Calculated properties

compound  symmetry  method  result
AuHf30SnC15TeBr28  Cm  r2SCAN  average volume per atom 24.1 Å³/atom
LuNb3O6 (lutetium niobium oxide)  No. 8  r2SCAN  total magnetic moment per atom 0.00 μB/atom
Na2Li2Sr2CaSi2N6  Cm  PBEsol ΔSCF, scaled to measurement  estimated position of the lowest-energy 4f–5d absorption of trivalent cerium 1.76 eV
Ti5Pt2B8 (titanium platinum boride)  No. 47  r2SCAN  average volume per atom 9.9 Å³/atom